epsilon-bismuth trioxide (+3% biaxial strain in the (100) plane, other dimensions held) was studied in HSE06, where its calculated E_g (direct) equals 3.307 eV, its energy relative to the unstrained structure equals 9.427 meV/atom and its avg. in-plane stress (+ = tension) equals 2.401 GPa. Experimentally, unstrained Bi2O3 (β, tetragonal, P-421c) has a band gap of 2.58 eV.

ordered MgS0.5Se0.5 (P-4m2, #115) (+2.4% uniaxial strain along [001], other dimensions held) was studied in HSE06, where its calculated E_g (direct) equals 3.732 eV.

CdAl4As4S (R3m) (+1% biaxial strain in the (10-10) plane) was studied in HSE06, where its calculated E_g (direct) equals 2.245 eV.

Within LDA, AlP (P42/mnm) (-1.5% uniaxial strain along [001]) is found to have a calculated E_g (direct) of 1.949 eV. As measured, unstrained AlP (F-43m) has a smallest direct gap of 3.62 eV (experimental value from Madelung's handbook).

Na2Tl3Br5 (C2/m) was studied in HSE12s, where its calculated E_g (direct) equals 3.499 eV.

Within PBEsol, Cd2Sn3O8 (C2/m) (at 4.5 GPa) is found to have a calculated E_g (direct) of 1.352 eV.

Within TASK, Al2Ca3Se6 (R3, #146) is found to have a calculated E_g (direct) of 3.205 eV.

aluminium nitride (AlN) (Fm-3m, #225) (+1% biaxial strain in the (001) plane) was studied in LC-ωPBE, where its calculated E_g (direct) equals 12.85 eV. In experiments on AlN (F-43m), the smallest direct gap is 5.93 eV (film, spectroscopic ellipsometry).

Within r²SCAN, PRbS3 (Immm, #71) is found to have a calculated E_g (direct) of 2.119 eV.

wurtzite ZnTe (P63mc) (+1.5% biaxial strain in the (10-10) plane, other dimensions held) was studied in HSEsol, where its calculated E_g (direct) equals 1.919 eV. When ZnTe (P63mc) is measured, the band gap is 2.3 eV (nanostructure, micro-photoluminescence of single nanowires at room temperature).

Within HSE06, ZnB2O4 (C2/c) is found to have a calculated E_g (direct) of 6.793 eV.

Within PBEsol, SbNO (P32) is found to have a calculated E_g (direct) of 1.001 eV.

titania(B) was studied in r²SCAN, where its calculated E_g (direct) equals 3.388 eV. Experimentally, TiO2 (anatase, I41/amd) has a smallest direct gap of 3.98 eV (experiment quoted from earlier work).

Within HSE03, Be2CdS3 (I-4m2, #119) is found to have a calculated E_g (direct) of 3.597 eV.

Within HSE06, B5P2AsBi2 (C2) (at 5 GPa) is found to have a calculated E_g (direct) of 2.103 eV.

Within TASK, Al5As2N2P (R3m, #160) is found to have a calculated E_g (direct) of 0.386 eV.

Ag2Cd2P4Sr3 (P-3m1, #164) was studied in HSE06, where its calculated E_g (direct) equals 0.713 eV, its Hill shear modulus equals 38.22 GPa, its aggregate Young's modulus Y (VRH) equals 94.29 GPa, its elastic tensor component C11 equals 129.4 GPa, its elastic tensor component C12 equals 42.04 GPa and its elastic tensor component C13 equals 28.50 GPa.

Within r²SCAN, Al3AsIn4Sb6 (R3m, #160) (remark: doubtful: the gap is so narrow that the bands may be crossed or inverted) is found to have a calculated E_g (direct) of 0.043 eV.

ordered Hg0.5Zn0.5Se (I-42d, #122) (at 4.5 GPa) was studied in r²SCAN+D4+SOC, where its calculated E_g (direct) equals 0.561 eV.

dimagnesium tricarbide (Mg2C3) (Pnnm, #58) (+2.25% shear strain between [001] and [010]) was studied in HSE06, where its calculated E_g (direct) equals 3.521 eV.

zirconium(IV) sulfide (ZrS2) (R-3m, #166) was studied in GW (G0W0@r²SCAN), where its calculated E_g (direct) equals 2.565 eV.

Within r²SCAN, CuZn2AlSe4 (I-42m) is found to have a calculated E_g (direct) of 1.468 eV.

ordered Sr0.5Ba0.5F2 (R-3m, #166) was studied in PBEsol+D3, where its calculated E_g (direct) equals 6.825 eV.

CdSSeZn (Cm, #8) (at 1.5 GPa) was studied in GW (G0W0@HSE06), where its calculated E_g (direct) equals 2.620 eV. When Cd0.5Zn0.5S0.5Se0.5 (wurtzite, P63mc) is measured, the band gap is 2.45 eV (film, 300 K, optical transmission).

TiZr2S3Se3 (P3m1) (on the lattice of HfZr2S3Se3) was studied in HSEsol, where its calculated E_g (direct) equals 1.054 eV.

ordered Si0.5Ge0.5 (R-3m, #166) (+1.5% biaxial strain in the (0001) plane, other dimensions held) was studied in PBEsol, where its calculated E_g (direct) equals 0.269 eV.

Cu2S2Sc2SeTe (Cm, #8) was studied in PBEsol (remark: doubtful: the gap is so narrow that the bands may be crossed or inverted), where its calculated E_g (direct) equals 0.440 eV.

Within mBEEF, BaBi2O4 (C2/m, #12) (at 6 GPa) is found to have a calculated E_g (direct) of 2.773 eV.

ordered Cd0.75Zn0.25S (P-43m, #215) (at 3 GPa) was studied in B3LYP, where its calculated E_g (direct) equals 2.760 eV.

Within DD-r²SCANH, chalcopyrite zinc germanium diarsenide is found to have a calculated E_g (direct) of 0.891 eV. In experiments on it, the band gap is 1.15 eV.

Na2SrPbI6 (R3) was studied in r²SCAN+SOC, where its calculated E_g (direct) equals 2.763 eV.

AsRhTe (Pca21, #29) was studied in LDA, where its calculated E_g (direct) equals 0.919 eV.